DFT results

SrAu2F12 (P-4m2), free holes
functional: r²SCAN+SOC
Seebeck coefficient at 600 K (doping 1e+18 per cm³): 780 μV/K
Seebeck coefficient at 600 K (doping 1e+19 per cm³): 582 μV/K
Seebeck coefficient at 600 K (doping 1e+20 per cm³): 384 μV/K
Seebeck coefficient at 600 K (doping 1e+21 per cm³): 191 μV/K

beta-K2SO4
functional: r²SCAN
remark: without LO-TO splitting
top optical phonon: 1164 cm⁻¹
experiment: highest zone-centre phonon 1146 cm⁻¹ (powder, Raman)

Ca2IrSi (R3m)
functional: PBEsol+SOC
resistivity at 300 K: 42 μΩ cm

MgMo2O7 (P21/c)
functional: r²SCAN
highest phonon frequency: 1032 cm-1
highest longitudinal phonon frequency at gamma: 1032 cm-1
mean phonon frequency: 399 cm-1
Debye temperature of the mean phonon frequency: 765 K
widest phonon gap: 300 cm-1
zero point energy: 74.1 meV/atom

V2(SO4)3 (C2/c), at 300 K
functional: r²SCAN+U
frequency below which heat is carried (50%): 60 cm-1
frequency below which heat is carried (90%): 265 cm-1

AlTaO4 (Pbcn), holes
functional: HSE06+SOC
Seebeck coefficient at 600 K (doping 1e+18 per cm³): 753 μV/K
Seebeck coefficient at 600 K (doping 1e+19 per cm³): 554 μV/K
Seebeck coefficient at 600 K (doping 1e+20 per cm³): 357 μV/K
Seebeck coefficient at 600 K (doping 1e+21 per cm³): 170 μV/K

LaPS (Pnma), at 600 K
functional: r²SCAN
frequency below which heat is carried (50%): 74 cm-1
frequency below which heat is carried (90%): 185 cm-1

BPS4 (I222)
functional: r²SCAN+rVV10
vibrational free energy (50 K): 64 meV/atom
vibrational free energy (100 K): 61 meV/atom
vibrational free energy (200 K): 48 meV/atom
vibrational free energy (298 K): 28 meV/atom
vibrational free energy (600 K): -69 meV/atom
vibrational free energy (1000 K): -254 meV/atom

cubic perovskite KUO3
functional: r²SCAN+U
volume: 16 Å³ per atom

aluminate sodalite Cd4Al6O12Te
functional: r²SCAN
largest shear thickness coupling k2: 1.8 %
largest clamped film e31f: 0.25 C/m²
largest harvesting figure: 0.98 GPa

HfTi5N5 (C2/m)
functional: r²SCAN
highest phonon frequency: 711 cm-1
mean phonon frequency: 375 cm-1
Debye temperature of the mean phonon frequency: 720 K
widest phonon gap: 74 cm-1
zero point energy: 69.8 meV/atom
isochoric specific heat at 298 K: 0.423 J/(g K)

C4H5LiO6 (P21)
functional: r²SCAN+rVV10
mean phonon frequency (Li): 411 cm-1
mean phonon frequency (H): 1727 cm-1
mean phonon frequency (C): 947 cm-1
mean phonon frequency (O): 499 cm-1

Al2Si2O7 (C2/c)
functional: r²SCAN
strongest infrared line: 840 cm-1
strongest infrared line's intensity: 1003 km/mol
total infrared intensity: 8678 km/mol
highest polar longitudinal frequency: 1182 cm-1

SrCa3Mn2O8 (P4mm)
functional: r²SCAN+U and HSE06
elastic constant (C11): 299 GPa
elastic constant (C12): 73.9 GPa
elastic constant (C13): 85.5 GPa
elastic constant (C33): 286 GPa
elastic constant (C44): 83.7 GPa
elastic constant (C66): 93.4 GPa

La2Si2O7 (P1)
functional: r²SCAN
remark: signs depend on the cell's orientation
piezoelectric stress coefficient (e31): -0.07 C/m²
piezoelectric stress coefficient (e32): 0.16 C/m²
piezoelectric stress coefficient (e33): 0.42 C/m²
piezoelectric stress coefficient (e34): 0.24 C/m²
piezoelectric stress coefficient (e35): -0.08 C/m²
piezoelectric stress coefficient (e36): 0.05 C/m²

ZnInGaO4 (R3m), at 300 K
functional: r²SCAN
median free path (heat carriers): 130 nm
median speed (heat carriers): 3.1 km/s
median lifetime (heat carriers): 40 ps

Cd3TeS2 (Fdd2)
functional: r²SCAN+rVV10 and r²SCAN
elastic constant (C44): 22.9 GPa
elastic constant (C55): 23.0 GPa
elastic constant (C66): 8.4 GPa

Ca3WO6 (P21/c), W 4f7/2 core level
functional: HSE06
binding energy from the valence band top: 32.48 eV

Ba6Ni5O15 (R32)
functional: PBEsol+U
highest polar longitudinal frequency: 652 cm-1

PrPt2 (Fd-3m)
functional: r²SCAN+SOC
remark: The undoped crystal's own electrons and holes change the coefficient by 10 μV/K or more up to 10²¹ per cm³ at 300 K, up to 10²¹ at 600 K and up to 10²¹ at 900 K, and the second set's often at heavier doping and lower temperature too. Those values hang on the overlap, and on giving electrons and holes the same relaxation time
undoped carriers of each sign (300 K): 1.4e+21 per cm³
undoped carriers of each sign (600 K): 1.5e+21 per cm³
undoped carriers of each sign (900 K): 1.7e+21 per cm³

LaSc(BO3)2 (R-3)
functional: r²SCAN
static permittivity: 17

Ag2ZnGeSe4 (I-4)
functional: HSE06+SOC
undoped conductivity over relaxation time (900 K): 0.0024 ×10¹⁸ per Ω m s

Rb2TcF6 (P-3m1)
functional: r²SCAN
rms displacement along one axis at 0 K (Rb): 0.052 Å
rms displacement along one axis at 0 K (Tc): 0.039 Å
rms displacement along one axis at 0 K (F): 0.071 Å

BaAs2P (C2/m), negative charge carriers (e⁻)
functional: r²SCAN+SOC
remark: The undoped crystal's own electrons and holes change the coefficient by 10 μV/K or more up to 10¹⁸ per cm³ at 600 K and up to 10¹⁹ at 900 K, and the second set's often at heavier doping and lower temperature too. Those values hang on the gap, and on giving electrons and holes the same relaxation time. r2SCAN usually makes a gap too narrow. HSE06 gives these bands a gap of 0.91 eV
highest power factor over relaxation time (with a coefficient of at least 100 microvolt per K, 300 K): 4.7 ×10¹⁰ W/(m K² s)
highest power factor over relaxation time (with a coefficient of at least 100 microvolt per K, 600 K): 14 ×10¹⁰ W/(m K² s)
highest power factor over relaxation time (with a coefficient of at least 100 microvolt per K, 900 K): 40 ×10¹⁰ W/(m K² s)